Computed values

CSi5 (#119) by PBEsol → single-crystal elastic constant C44 85.58 GPa
3C-SiC (F-43m) by HSE06 → calculated bandgap energy 2.27 eV [experimental value: band gap 2.3 eV (3C, indirect)]
ilmenite (TiFeO3), +2% uniaxial strain along [0001] by PBE+U → largest on-site spin moment 3.589 μB [experimental value: unstrained TiFeO3 (ilmenite, R-3): ordered moment 4 μB (for Fe)]
HfZr2Nb2N5 (#8), -1.5% uniaxial strain along [010] by PBEsol (remark: doubtful) → strain-induced change in total energy 3.323 meV/atom
Hf5Zr2C7 (#139), -1% biaxial strain in the (001) plane by PET-OMAD-S (machine-learned potential) → strain-induced change in total energy 4.329 meV/atom, average in-plane stress (σxx + σyy)/2 (tensile > 0) -5.752 GPa
BaMgGe (#216) by LDA → volume 30.5 Å³/atom [experimental value: BaMgGe (P4/nmm): volume 28.42 Å³/atom (diffraction)]
Bi3AsO7 (#2) by PBE → enthalpy of formation -1.23 eV per atom
MoSiC2 (#186), +2% biaxial strain in the (0001) plane, other dimensions held by PBE → strain-induced change in total energy 14.11 meV/atom, average in-plane stress (σxx + σyy)/2 (tensile > 0) 9.305 GPa
B2NAs (#187) by MS2 (remark: doubtful: it includes the strain energy of another functional's geometry) → enthalpy of formation 0.71 eV per atom
rock-salt yttrium(III) nitride (#225), -1.5% uniaxial strain along [110] by PBE → volume 14.5 Å³/atom [experimental value: unstrained YN (Fm-3m): volume 14.50 Å³/atom (diffraction)]
aluminum orthotantalate (#141) by PBEsol → single-crystal elastic constant C33 468.9 GPa, single-crystal elastic constant C44 88.86 GPa, Poisson's ratio (Hill) 0.330, longitudinal wave velocity of the polycrystalline aggregate 7.387 km s⁻¹, speed of sound (shear waves, polycrystal) 3.720 km s⁻¹, Debye temperature (elastic) 565.8 K
GaAlN2 (#156) by MACE-MPA-0 (machine-learned potential) → total energy with respect to the Cm structure 5.38 meV/atom
rutile-type chromium(IV) oxide by PW91 → net magnetic moment μ 0.67 μB/atom [experimental value: saturation moment per atom 0.667 μB (rutile)]
KLaHfO4 (#129) by r2SCAN (remark: without LO-TO splitting) → ω_max(Γ) 763 cm-1
SnPtS4, sheet, +3% uniaxial strain along a shortest lattice vector, other dimensions held by HSE06 → IP 6.94 eV
AuNiSn2 (#156) by SCAN → electronic DOS in a window of about ±0.4 eV centered on the Fermi energy 0.390 states/eV per atom